Simulation summary

| formula | space group | system | experiment | method | remark | electron affinity χ [eV] |
|---|---|---|---|---|---|---|
| As2S3 (arsenious sulfide) | - | two-dimensional (2D) nanosheet | - | PBEsol | - | 3.77 |
| chalcopyrite CaGeN2(110) surface | - | 7.7 Å thick film | - | PBEsol+D3(BJ) | - | 2.57 |
| MoWS4 | Cm | sheet, 1 layer | - | HSE06@PBE | - | 3.62 |
| monoclinic gallium sesquioxide(100) surface | - | 6.0 Å thick film | electron affinity 4 eV (single crystal, (100) face, photoemission spectroscopy) | PBEsol | - | 4.86 |
| ordered Cd0.4Zn0.6S0.6Se0.4(11-20) surface | R3m | 8.0 Å thick film | - | HSE06 | - | 3.56 |
| 3R-tungsten(IV) sulfide | R3m | two-dimensional (2D) nanosheet, 1-layer | - | vdW-DF | - | 4.16 |
| orthorhombic germanium(II) selenide | - | two-dimensional (2D) nanosheet, 2 layers thick | GeSe (Pnma): electron affinity 4.27 eV (ionisation energy less the band gap) | rSCAN | - | 3.53 |
| Hf3SnSe2S6 | - | neutral S vacancy (next to 2 Hf and 1 Sn) in a sheet, 36-atom cell | - | PBEsol | - | 5.30 |
| Zn3O2S(100) surface | Imm2 | 6.9 Å thick film | - | PBE+D3(BJ) | - | 4.19 |
| ordered Zn0.5Hg0.5Se0.5Te0.5(11-20) surface | R3m | 4.4 Å thick film | - | PBE | - | 3.76 |
| ordered GaTe0.5Se0.5 | R3m | two-dimensional (2D) nanosheet, 3 layers thick | - | PBE+D3 | doubtful | 3.63 |
| B3 aluminium arsenide(110) surface | - | 14.1 Å thick film | AlAs (zincblende, F-43m): electron affinity 3.5 eV (298 K) | r2SCAN+D3(BJ) | - | 4.39 |
| ordered In0.5Ga0.5Se | Cm | two-dimensional (2D) nanosheet, 2 layers thick | - | LDA | - | 4.56 |
| ordered Sn0.5Si0.5O2(010) surface | Cmmm | 16.3 Å thick film | - | r2SCAN | - | 5.20 |
| InNbO4 | P2/c | (001) surface, 7.8 Å film | - | HSE06@PBE | - | 3.54 |
| TiBi2AlO6(11-20) surface | R-3 | 5.5 Å thick film | - | r2SCAN | - | 3.53 |
| InAlSbBi(11-20) surface | R3m | 6.9 Å thick film | - | PBE+D3(BJ) | - | 4.24 |
| ordered Mg0.25Cd0.75O(010) surface | Cm | 5.3 Å thick film | - | PBE | - | 4.48 |
| GeTe | Ibam | sheet, 1 layer | GeTe (R3m): electron affinity 4.2 eV (2e+20 carriers per cm³, from Al-Al2O3-GeTe junction, tunnelling) | HSE06@PBE | - | 4.40 |
| ordered Ge0.5Si0.5O2(001) surface | P21/c | 7.0 Å thick film | - | PBEsol+D3(BJ) | - | 4.22 |
| HfO2 | Pbca | (001) surface, 5.1 Å film | HfO2 (phase not stated): electron affinity 2.7 eV | PBE | - | 4.06 |
| ordered Hf0.5Ti0.5O2(001) surface | C2/m | 19.6 Å thick film | - | r2SCAN | - | 3.42 |
| TlI (thallium monoiodide) | - | two-dimensional (2D) nanosheet | - | r2SCAN | - | 2.41 |
| ordered W0.5Mo0.5STe | Cm | two-dimensional (2D) nanosheet, 1-layer | - | PBE+D3(BJ) | doubtful | 3.21 |
| Na2LiN3O6 | Imm2 | (010) surface, 15.4 Å film | - | PBE+D4 | - | 2.84 |
| tetragonal silicon(IV) sulfide(110) surface | - | 13.3 Å thick film | - | PBE+D3(BJ) | - | 4.31 |
| SiP (silicon monophosphide) | C2/m | two-dimensional (2D) nanosheet, 3 layers thick | - | rev-vdW-DF2 | - | 4.35 |
| SrI2 | Pnma | (100) surface, 12.6 Å film | - | PBE | - | 2.43 |
| Cu2O | Pn-3m | (111) surface, 12.2 Å film | Cu2O (cuprite, Pn-3m): electron affinity 3.1 eV (300 K, approximate) | PBE+D3 | - | 4.24 |
| MgHgZnS3(11-20) surface | P3m1 | 6.0 Å thick film | - | PBE | - | 3.60 |
| Na5LiC6(010) surface | Imm2 | 18.2 Å thick film | - | WC | - | 1.19 |
| GeSe2 (germanium(IV) selenide) | Fdd2 | (100) facet, 9.8 Å thick film | - | PBE | - | 4.28 |